DFT results

PET-OMat-S (machine-learned potential) run on AgTlSe2 in I-42d finished: volume = 30.3 Å³/atom [measured: AgTlSe2 (P-31m): volume = 28.01 Å³/atom (diffraction)]
DFT (PBE) run on GaO₆Pb₂Sb in P4/mmm, #123 finished: volume = 13.0 Å³/atom
PET-OMat-S (machine-learned potential) run on ordered Hf₀.₈Zr₀.₂N in R3̄m, #166 finished: volume = 11.8 Å³/atom
PET-MAD-S 1.6 (machine-learned potential) run on zirconium disulfide (ZrS₂) in Fm3̄m, #225 finished: volume = 20.3 Å³/atom